Calculated properties

r²SCAN+rVV10 predicts that In4S3SeTe2 (space group R3m) (on the lattice of Sb4S3SeTe2) has a density of states within about 0.2 eV of the Fermi energy of 0.138 states/eV per atom.

DFT (r2SCAN) gives rhombohedral Al4C3 (space group No. 166) a softest optical mode frequency at q = 0 (negative if unstable) of 178.0 cm⁻¹, a direction-averaged lattice contribution to the thermal conductivity at 300 K of 29.21 W m⁻¹ K⁻¹, a κ_L perpendicular to c at 300 K of 29.90 W m⁻¹ K⁻¹, a lattice contribution to the c-axis thermal conductivity at 300 K of 27.85 W m⁻¹ K⁻¹ and an orientation-averaged phonon thermal conductivity at 300 K for isotopically pure material of 29.27 W m⁻¹ K⁻¹.

DFT (r2SCAN) gives PdAuZn (space group I4mm) (+0.75% biaxial strain in the (001) plane) (remark: without LO-TO splitting) a highest phonon wavenumber at q = 0 (without LO–TO splitting) of 194 cm⁻¹.

DFT (r2SCAN) gives WVCN (space group No. 31) (with the lattice vectors of NbWCN) an average distance from each atom to its closest neighbor of 2.198 Å and an average of the 6 shortest interatomic distances from the V site of 2.222 Å.

DFT-PBEsol predicts that half-Heusler SnCoV (space group No. 216) (remark: without LO-TO splitting) has a highest phonon wavenumber at q = 0 (without LO–TO splitting) of 268 cm⁻¹.

hybrid DFT (HSE06) predicts that RuIrW2 (space group No. 139) has a computed bandgap of 0.0 eV.

hybrid DFT (HSE06) predicts that LiBS2 (space group No. 122) has a computed smallest valence-to-conduction band gap at the same k-point of 3.397 eV and a hole effective mass (harmonic mean over directions) of 0.474 m0.

DFT (r2SCAN) gives CdHfN2 (space group R-3m) (+1.6% biaxial strain in the (0001) plane, other dimensions held) a computed bandgap of 1.9 eV.

PBEsol0+SOC gives Ga5P2As2Sb (space group No. 160) a computed smallest valence-to-conduction band gap at the same k-point of 0.998 eV.

In experiments on BNbO4 (I41/amd), the volume is 8.81 Å³/atom (diffraction). DFT-PBEsol gives zircon-type BNbO4 a cell volume per atom of 9 Å³ per atom.

DFT (r2SCAN) predicts that YCaSe2 (space group No. 123) has a resistivity ρ at 300 K of 24 uOhm cm.

PET-OMat-S (machine-learned potential) gives Ti3WN4 (space group No. 156) a softest optical mode frequency at q = 0 (negative if unstable) of 62.14 cm⁻¹.

DFT-PBEsol predicts that CdAgCl3 (space group No. 12) has a formation energy per atom of -0.9 eV per atom.

DFT (r2SCAN) gives RhGeO4 (space group No. 65) (uniaxial strain ε = -1% along [010]) a density of states within about 0.2 eV of the Fermi energy of 0.468 states/eV per atom, a total energy per atom referenced to zero strain of 1.672 meV atom⁻¹ and a uniaxial stress (+ tensile, − compressive) of -5.685 GPa.

r²SCAN+rVV10 predicts that Al3PAsSb (space group No. 21) ([010] axis strained by -3%, remaining dimensions unchanged) has a computed smallest valence-to-conduction band gap at the same k-point of 1.420 eV.

optB86b-vdW predicts that HgGeS (space group No. 156) has a G_Hill of 6.37 GPa, a Young's modulus (Voigt–Reuss–Hill average) of 17.47 GPa, a single-crystal elastic constant C11 of 53.34 GPa, a single-crystal elastic constant C12 of 15.25 GPa and a single-crystal elastic constant C13 of 14.36 GPa.